First-principles data

## V2WOs (Fm-3m)
DFT-PBEsol results
resistivity at 300 K: 15 μΩ cm

## Br3CaCs (Pm-3m, cubic), temperature: 300
PET-OMAD, anharmonic (SCPH), at 300 K (on a structure that the potential relaxed and DFT didn't) results
volume at 300 K by SCPH in a learned potential: 36.74 Å³ per atom

## ClO3Tl (R3m, rhombohedral), without spin polarization
r²SCAN+rVV10 results
density: 5.86 g/cm³
cohesive energy: 2.84 eV/atom
measured: ClO3Tl (trigonal, R3m): density = 5.5 g/cm³

## ClHZr (R-3m, rhombohedral)
linear response in r²SCAN results
electron-phonon coupling λ: 0.64

## YThPd2Sn2 (P3m1)
DFT-r2SCAN results
formation energy: -0.9 eV per atom

## cubic CdO2 (Pa-3, cubic)
r²SCAN+rVV10 results
volume: 12 Å³ per atom

## Lu2YCu (P4/mmm)
DFT-r2SCAN results
formation energy: -0.1 eV per atom

## Lu3ScTe6 (C2/m)
DFT-r2SCAN results
density: 6.87 g/cm³
cohesive energy: 4.58 eV/atom

## CaNaSb (P4/nmm, tetragonal)
DFT-r2SCAN results
volume: 29 Å³ per atom

## BaBr6ScTl (Pc, monoclinic)
r²SCAN+rVV10 results
volume: 32 Å³ per atom

## CaF2 (Fm-3m)
DFT-HSE06 results
theoretical least direct gap: 9.72 eV
measured: smallest direct gap = 12.1 eV (far-UV reflectance)

## N2SnSr (P63/mmc, hexagonal)
DFT-r2SCAN results
density: 6.80 g/cm³
energy above competing phases: 85 meV/atom
cohesive energy: 4.06 eV/atom